Calculated properties

lithium tantalate (LiTaO$_{3}$) (space group P4/mbm, No. 127) was studied in GGA-PBE, where its lowest optical phonon at the zone centre (negative if imaginary) equals -208.3 cm⁻¹, its mean electronic relative permittivity equals 5.401, its long-wavelength refractive index (mean over directions) equals 2.324 and its birefringence (extraordinary less ordinary index) equals 0.000. Measurements on LiTaO3 (R3c) find an electronic permittivity of 4.527 (single crystal, along c, 300 K, polarized infrared reflectivity), a refractive index of 2.18 and a size of the birefringence of 0.002 (at 632.8 nm). Within BLYP, In$_{2}$BN$_{3}$ (space group P6$_{3}$mc, No. 186) is found to have a volume of 13.5 Å³ per atom. La$_{3}$YO$_{6}$ (space group P3m1, No. 156) (-1% uniaxial strain along [1-100]) was studied in MACE-MPA-0 (machine-learned potential), where its volume equals 15.9 Å³ per atom. L12 FePd$_{3}$ was studied in GGA-PBEsol, where its elastic Debye temperature equals 366.8 K. A 2D form of InGaSe$_{2}$ was studied in GGA-PBEsol, where its lattice constant a equals 3.861 Å, its mean distance to the nearest neighbour equals 2.554 Å and its height between the outermost atoms equals 5.094 Å. Ga$_{6}$Al$_{2}$P$_{7}$As (space group P3m1, No. 156) (+2.25% biaxial strain in the (0001) plane) was studied in r²SCAN, where its lattice constant a equals 3.951 Å, its lattice constant c equals 25.28 Å, its density equals 3.712 g/cm³, its mean distance to the nearest neighbour equals 2.382 Å, its shortest distance from P to its first shell of neighbours equals 2.376 Å and its longest distance from P to its first shell of neighbours equals 2.407 Å. Within GGA-PBEsol, AuLiGa (space group F$\bar{4}$3m, No. 216) is found to have a bulk modulus of 64 GPa. Within MACE-MPA-0 (machine-learned potential), yttrium monophosphide (YP) (space group Fm$\bar{3}$m, No. 225) (on the lattice of YAs) is found to have a bulk modulus of 57 GPa. GeZrO4 (space group P4/mmm) was studied in SevenNet-l3i5 (machine-learned potential) (remark: without LO-TO splitting), where its top optical phonon equals 656 cm⁻¹. Experimentally, GeZrO4 (I41/a) has a highest zone-centre phonon of 802 cm⁻¹ (powder, Raman spectroscopy). Li$_{3}$NbTe$_{3}$S (space group R3m, No. 160) was studied in SevenNet-l3i5 (machine-learned potential), where its lowest optical phonon at the zone centre (negative if imaginary) equals 33.98 cm⁻¹. Within GGA-PBEsol, Ga$_{2}$S$_{2}$Te (space group I4$_{1}$md, No. 109) (+0.8% biaxial strain in the (001) plane) is found to have a lattice constant a of 7.113 Å, a lattice constant c of 10.05 Å, a density of 4.328 g/cm³, a mean distance to the nearest neighbour of 2.346 Å, a shortest distance from S to its first shell of neighbours of 2.291 Å and a longest distance from S to its first shell of neighbours of 2.345 Å. Within LDA, AlNbO4 (space group Pbcn) is found to have a hole mass (harmonic mean over directions) of 1.421 m_e.